Calculated properties

Formula; Symmetry; Case; Method; Computed band gap [eV]; observed
LiCoSe2; R-3m; -; GLLB-SC; 0.75; -
TiSiC2; R3m; -; GLLB-SC; 2.33; -
Cd3Se2Te; P-3m1; -; HSE06; 0.00; -
GaAl2P3; I-4m2; -; LDA (VWN); 1.45; -
GeSi3; P3m1; -1.5% uniaxial strain along [0001], other dimensions held; HSE06@PBE; 0.85; -
cubic ZnTe; -; +1% biaxial strain in the (111) plane; GW (G0W0 from PBEsol); 2.08; unstrained ZnTe (zincblende, F-43m): band gap 2.28 eV (300 K)
WNb; Pm-3m; -; revPBE; 0.00; -
antiperovskite Ni3CdN; -; +3% biaxial strain in the (001) plane; AM05; 0.00; -
wurtzite CdSe; P63mc; -; PBE; 0.51; band gap 1.7 eV (bulk)
ordered Na0.25Li0.75; Fm-3m; -; PBE; 0.00; -
delafossite CuGaO2; R-3m; -; HSE03; 2.17; band gap 2.55 eV (powder, optical absorption)
AlB2-type NbB2; P6/mmm; -1% uniaxial strain along [0001]; WC; 0.00; unstrained NbB2 (P6/mmm): band gap 0 eV (a metal, no gap)